DFT results

With DFT-HSE06, we obtain for CrCu3 in I4/mmm an atomic volume of 13.1 Å³ per atom.
With DFT-r2SCAN, we obtain for CdCu4S5 in I-4 an atomic volume of 18.6 Å³ per atom.
Calculations on Ga4Al4Se7S in P3m1 (under 3 GPa) with rVV10 yield an atomic volume of 23.4 Å³ per atom.
With PET-OMat-S (machine-learned potential), we obtain for Hf2RuAl3 in P6_3/mmc (+1.2% uniaxial deformation along [11-20]) an atomic volume of 16.9 Å³ per atom.
With DFT-r2SCAN, we obtain for Li3Ga in Fm-3m (remark: doubtful) an atomic volume of 15.7 Å³ per atom.
Calculations on FeRh2Ga in P4/mmm with PET-OMat-S (machine-learned potential) yield an atomic volume of 13.8 Å³ per atom.
When unstrained InBi (P4/nmm) is measured, the volume is 29.88 Å³/atom (diffraction). Calculations on InBi in P4/nmm (+1.6% biaxial strain in the (110) plane) with mBEEF yield an atomic volume of 31.6 Å³ per atom.
With OFR2, we obtain for InAl3As2P2 in P3m1 an atomic volume of 22.8 Å³ per atom.
With DFT-PBEsol, we obtain for V2CoNiSi2 in P-4m2 ((001) plane strained biaxially by +1%) an atomic volume of 13.3 Å³ per atom.
In experiments on unstrained C18H10Cl2O2S2 (P-1), the volume is 11.20 Å³/atom (130 K, diffraction). Calculations on C18H10Cl2O2S2 in P-1 (-0.75% uniaxial deformation along [100]) with rVV10 yield an atomic volume of 10.9 Å³ per atom.
With DFT-PBEsol, we obtain for Mn2CoIn in F-43m ((001) plane strained biaxially by +3.6%) (remark: doubtful) an atomic volume of 13.6 Å³ per atom.
With DFT-HSE06, we obtain for LiAlSiS4 in I-4 an atomic volume of 21.3 Å³ per atom.